{"compound": "TiS", "space_group": "P-6m2", "system": "-1% uniaxial strain along [0001]", "method": "PBEsol", "mean transverse strain [%]": 0.297}
{"compound": "NaAg₂PS₄", "space_group": "P-42₁m, #113", "method": "PBE", "mean electron mass [m_e]": 0.27}
{"compound": "MnVO4", "space_group": "Pmn21", "method": "r2SCAN", "calculated band gap [eV]": 0.0}
{"compound": "TiTaC2", "space_group": "R-3m", "method": "PBE", "volume [Å³/atom]": 11}
{"compound": "ZrWMo₂N₄", "space_group": "P-3m1, #164", "system": "biaxially strained by +2.4% in the (0001) plane, cell otherwise fixed", "method": "PBE", "calculated band gap [eV]": 0.0}
{"compound": "BaSrHf₂O₆", "space_group": "Fm-3m, #225", "method": "PBEsol", "lowest optical phonon at the zone centre (negative if imaginary) [cm⁻¹]": -127.5, "mean electronic relative permittivity": 4.581, "long-wavelength refractive index (mean over directions)": 2.140, "birefringence (extraordinary less ordinary index)": 0.000}
{"compound": "CuNiCl₄", "space_group": "Cmmm, #65", "method": "AM05", "remark": "doubtful: it relaxed to a cell whose proportions differ from the given one's by over 8%", "energy of formation [eV/atom]": -0.4}
{"compound": "Co₂Ni", "space_group": "P-3m1, #164", "method": "PBEsol", "volume [Å³/atom]": 10}
{"compound": "CuHgSBr", "space_group": "Pmma", "system": "+3% biaxial strain in the (100) plane", "method": "PBE", "longest distance from Cu to its first shell of neighbours [Å]": 2.798, "strain normal to the (100) plane [%]": -4.045}
{"compound": "VSe₂", "system": "sheet", "method": "PBE", "mean distance to the nearest neighbour [Å]": 2.506, "height between the outermost atoms [Å]": 3.201, "lattice constant a [Å]": 3.340, "mean distance from the V site to its 6 nearest neighbours [Å]": 2.506}
{"compound": "Sr₂ZrPbO₆", "space_group": "P4/mmm, #123", "system": "lattice fixed to that of Sr₂ZrTiO₆", "method": "LDA", "mean distance to the nearest neighbour [Å]": 2.143, "mean distance from the Pb site to its 6 nearest neighbours [Å]": 2.010}
{"compound": "CsGeClI₂", "space_group": "Pmm2, #25", "method": "PET-MAD-S 1.6 (machine-learned potential)", "energy of formation [eV/atom]": -1.2}
{"compound": "ErReAg₄", "space_group": "F-43m, #216", "method": "PBEsol", "energy of formation [eV/atom]": 0.4}
{"compound": "W₃MoS₈", "space_group": "P-6m2, #187", "method": "GFN1-xTB (tight binding)", "remark": "doubtful: it relaxed to a cell whose proportions differ from the given one's by over 8%", "elastic constant C13 [GPa]": 13.78, "elastic constant C33 [GPa]": 84.76, "elastic constant C44 [GPa]": 11.04, "Poisson's ratio (Hill average)": 0.265}
{"compound": "In₇P₆As", "space_group": "Imm2, #44", "method": "PBEsol", "remark": "doubtful: it includes the strain energy of another functional's geometry", "energy of formation [eV/atom]": -0.2}
{"compound": "rock-salt LiBr", "space_group": "Fm-3m", "observed": "volume = 20.81 Å³/atom (diffraction)", "method": "PBE", "volume [Å³/atom]": 21}
{"compound": "In₂O₃", "space_group": "Pnma, #62", "method": "PBEsol+D3", "remark": "doubtful: it includes the strain energy of another functional's geometry", "energy relative to the Ia-3 structure [meV/atom]": 198.5}
{"compound": "Fe₂RuPb", "space_group": "Fm-3m, #225", "system": "lattice fixed to that of Fe₂RuGa", "method": "PBEsol", "calculated band gap [eV]": 0.0}
{"compound": "VTa₂C₃", "space_group": "P-3m1, #164", "system": "lattice fixed to that of HfTa₂C₃", "method": "r2SCAN", "mean distance to the nearest neighbour [Å]": 2.248, "mean distance from the V site to its 6 nearest neighbours [Å]": 2.228}
{"compound": "SnZrO₃", "space_group": "R3m, #160", "system": "-1% equibiaxial strain in (0001)", "method": "r2SCAN", "volume [Å³/atom]": 15}
{"compound": "B2 NiAl", "space_group": "Pm-3m, #221", "method": "PBE+SOC", "density of states within about 0.2 eV of the Fermi level [states/eV per atom]": 0.408, "mean Fermi velocity [10⁵ m/s]": 7.058}
{"compound": "MgSnN₂", "space_group": "P3m1, #156", "method": "PBEsol", "shear modulus (Hill average) [GPa]": 56.69, "Young's modulus (Hill average) [GPa]": 147.2, "elastic constant C11 [GPa]": 214.6, "elastic constant C12 [GPa]": 94.67, "elastic constant C13 [GPa]": 70.87, "elastic constant C33 [GPa]": 198.0}
{"compound": "MgIn₂Se₄", "space_group": "I-42d, #122", "method": "PBE+D3(BJ)", "lattice constant a [Å]": 9.297, "lattice constant c [Å]": 8.410, "density [g/cm³]": 5.207, "mean distance to the nearest neighbour [Å]": 2.618, "shortest distance from In to another atom [Å]": 2.616}
{"compound": "LiInPI", "space_group": "R3m", "system": "at 0.5 GPa", "method": "PBEsol", "volume [Å³/atom]": 24}
{"compound": "InCr2VO8", "space_group": "C2/m", "method": "PBE+U", "largest spin moment on one atom [μB]": 1.780}
{"compound": "face-centered cubic Pt", "system": "3 GPa", "observed": "Pt (fcc, Fm-3m) at ambient pressure: plasma energy = 5.15 eV (optical)", "method": "revTPSS", "density of states within about 0.2 eV of the Fermi level [states/eV per atom]": 1.725, "mean Fermi velocity [10⁵ m/s]": 4.429, "Drude plasma energy (mean over directions) [eV]": 8.964, "resistivity times mean free path, ρλ (mean over directions) [10⁻¹⁶ Ω m²]": 3.493}
{"compound": "GeBi₂Sb₂Te₇", "space_group": "P3m1, #156", "method": "rev-vdW-DF2", "energy of formation [eV/atom]": -0.2}
{"compound": "GeSSe", "system": "sheet", "method": "r2SCAN+rVV10", "remark": "doubtful: it includes the strain energy of another functional's geometry", "energy of formation [eV/atom]": -0.2}
{"compound": "Co2SiO4", "space_group": "Fd-3m", "system": "at 4 GPa", "observed": "Co2SiO4 (Pnma) at ambient pressure: volume = 10.57 Å³/atom (diffraction)", "method": "PBE", "volume [Å³/atom]": 10}
{"compound": "CdAlGaS₄", "space_group": "I-4, #82", "method": "PBE", "calculated smallest direct gap [eV]": 2.491}
{"compound": "HfSi₃O₈", "space_group": "P3m1, #156", "method": "r2SCAN", "volume [Å³/atom]": 20}
{"compound": "NbCo2Ni", "space_group": "P4/mmm", "method": "PET-OMat-S (machine-learned potential)", "remark": "without LO-TO splitting", "top optical phonon [cm-1]": 231}